Crystal; Space group; Case; Method; Remark; Calculated electronic band gap [eV]; experiment
CsBrCl2 (cesium dichlorobromide); R-3m; -; hybrid DFT (HSE06); -; 3.89; -
SnCs2GeI6; Fm-3m; 1:1 superlattice; HSE06@PBE; doubtful: the k-mesh, or the interpolation on it, may be too coarse; 0.58; SnCs2GeI6 (alloy, R3m): band gap = 1.5 eV (film, optical absorption)